DFT results

crystal & symmetry & case & experiment & method & remark & result \\
\hline
lutetium titanium silicide LuTiSi & P4/nmm & - & - & MACE-MPA-0 (machine-learned potential) & - & formation energy per atom -0.68 eV/atom \\
hafnium titanium carbide Hf$_{3}$TiC$_{4}$ & Cmmm & - & - & MACE-MPA-0 (machine-learned potential) & without LO-TO splitting & top zone-centre optical mode 729 1/cm \\
C$_{3}$Si$_{5}$ & I$\bar{4}$2m & - & - & SevenNet-0 (machine-learned potential) & - & volume per atom 12.5 A^3/atom \\
barium lanthanum oxide Ba$_{2}$La$_{2}$O$_{5}$ & C2/m & - & - & DFT-r2SCAN & - & conduction-band effective mass 0.82 m₀ \\
TaTi$_{3}$Mo$_{4}$ intermetallic & Pmm2 & on the lattice of TaW3Mo4 & - & HSEsol & - & theoretical band gap 0.00 eV \\
In$_{7}$As$_{2}$Sb$_{5}$ & R3m & +1.5% uniaxial strain along [11-20] & - & PET-MAD-S 1.6 (machine-learned potential) & without LO-TO splitting & top zone-centre optical mode 212 1/cm \\
chalcopyrite AgGaTe$_{2}$ & - & -0.75% uniaxial strain along [110] & unstrained AgGaTe2 (chalcopyrite, I-42d): band gap = 1.32 eV (298 K, direct) & DFT-HSE06 & - & theoretical minimum direct energy gap 1.204 eV; strain energy 0.275 meV/atom; uniaxial stress (tension positive) -0.381 GPa \\
hafnium selenide HfSe & P6$_{3}$/mmc & - & - & DFT-HSE06 & - & mean density of states in a window of roughly ±0.4 eV centred on E$_{F}$ 0.238 states/eV per atom \\
magnesium cadmium mercury sulfide MgCd$_{3}$Hg$_{2}$S$_{6}$ & P3m1 & - & - & AM05 & - & formation energy per atom -0.55 eV/atom \\
orthorhombic NiGe & Pnma & +3% uniaxial strain along [010] & unstrained NiGe (Pnma): volume = 13.40 Å³/atom (diffraction) & DFT-PBEsol & - & volume per atom 13.2 A^3/atom \\
KTlCu$_{4}$Nb$_{2}$S$_{8}$ & Pm & - & - & r2SCAN+SOC & - & formation energy per atom -0.88 eV/atom \\
NaCl-type SrO & - & -0.8% biaxial strain in the (001) plane & unstrained SrO (Fm-3m): band gap = 5.7 eV & DFT-PBEsol & - & theoretical band gap 3.11 eV \\
Au2Cu2SnSb & I4mm & +1% biaxial strain in the (001) plane & - & DFT-PBEsol & without LO-TO splitting & top zone-centre optical mode 186 1/cm \\
Sc3Ru2Ga & P4/mmm & - & - & r2SCAN+D3(BJ) & - & mean density of states in a window of roughly ±0.4 eV centred on E$_{F}$ 0.442 states/eV per atom \\
Mo$_{3}$SSe$_{5}$ & P3m1 & - & - & rVV10 & - & volume per atom 20.7 A^3/atom \\
Ti$_{3}$Ru intermetallic & Immm & - & - & DFT-PBEsol & without LO-TO splitting & top zone-centre optical mode 289 1/cm \\